First-principles data

Within DFT (PBEsol), ScInAl2O6 (P-3m1) is found to have an a-axis lattice constant of 3.240 angstrom, a unit-cell edge length c of 11.70 angstrom, a ρ_calc of 4.836 g cm⁻³ and a mean distance to the closest neighbouring atom of 1.925 angstrom.
Within HSE06+D3(BJ), ScGaAl2O6 (Cm) is found to have a calculated VBM–CBM gap of 5.68 eV.
Hf5ZrN6 (P2/m) (uniaxially strained by +0.5% along [010]) was studied in DFT (r2SCAN), where its a-axis lattice constant equals 5.545 angstrom, its b equals 3.210 angstrom, its unit-cell edge length c equals 7.827 angstrom, its ρ_calc equals 12.73 g cm⁻³, its mean distance to the closest neighbouring atom equals 2.243 angstrom and its shortest N nearest-neighbour distance equals 2.221 angstrom.
Al5C3N (P6_3/mmc) (uniaxially strained by -2% along [0001]) was studied in DFT (PBEsol), where its conduction-band effective mass equals 0.34 m0.
Sn3GeO4 (Cm) was studied in HSE06@PBE, where its calculated lowest direct bandgap equals 2.481 eV.
In experiments on GaN (P63mc), the static permittivity is 8.9 (wurtzite). Within DFT (PBE), wurtzite GaN (P63mc) is found to have a low-frequency dielectric constant of 10.9.
Within DFT (r2SCAN), Ni2NBr (P-6m2) is found to have an average DOS within approximately ±0.2 eV of the Fermi level of 0.476 states/eV per atom, a mean Fermi velocity ⟨vF⟩ of 1.503 10⁵ m/s, a spin polarization around the Fermi energy of -44.26 % and a largest atomic spin magnetic moment of 1.461 μ_B.
C7Si5 (P3m1) was studied in SevenNet-l3i5 (machine-learned potential), where its E_f equals 0.44 eV/atom.
Mn2Al3Si2 (Pnma) was studied in DFT (PBE), where its largest atomic spin magnetic moment equals 1.550 μ_B.
Within revPBE, TlO4Cl (F-43m) is found to have a conduction-band effective mass of 0.83 m0.
As measured, InI (Cmcm) has a volume of 37.20 Å³/atom (diffraction). InI (indium monoiodide) (F-43m) was studied in DFT (PBE), where its volume equals 61.1 Å^3/atom.
Al3InP4 (P-43m) (-0.5% biaxial strain in the (001) plane) was studied in DFT (PBEsol), where its hole effective mass (harmonic mean over directions) equals 0.356 m0, its E_strained − E_unstrained equals 0.411 meV/atom and its ⟨σ∥⟩ (tension positive) equals -0.589 GPa.
Within DFT (PBE), Ge3Si13 (Pm) (-1.5% (001) biaxial strain) (remark: doubtful: the k-points may have missed a band edge, or a crossing of bands) is found to have a conduction-band effective mass of 0.39 m0.
Within DFT (PBEsol), Sc4In3AlN8 (Pm) is found to have a hole effective mass (harmonic mean over directions) of 0.477 m0.
InGa4YN6 (Cm) was studied in GFN1-xTB (tight binding) (remark: without LO-TO splitting), where its top zone-centre optical mode equals 600 1/cm.
Sc5Al2P7 (C2/m) (+2% (010) biaxial strain) was studied in DFT (r2SCAN), where its average DOS within approximately ±0.4 eV of the Fermi level equals 0.110 states/eV per atom, its E_strained − E_unstrained equals 9.882 meV/atom and its ⟨σ∥⟩ (tension positive) equals 4.235 GPa.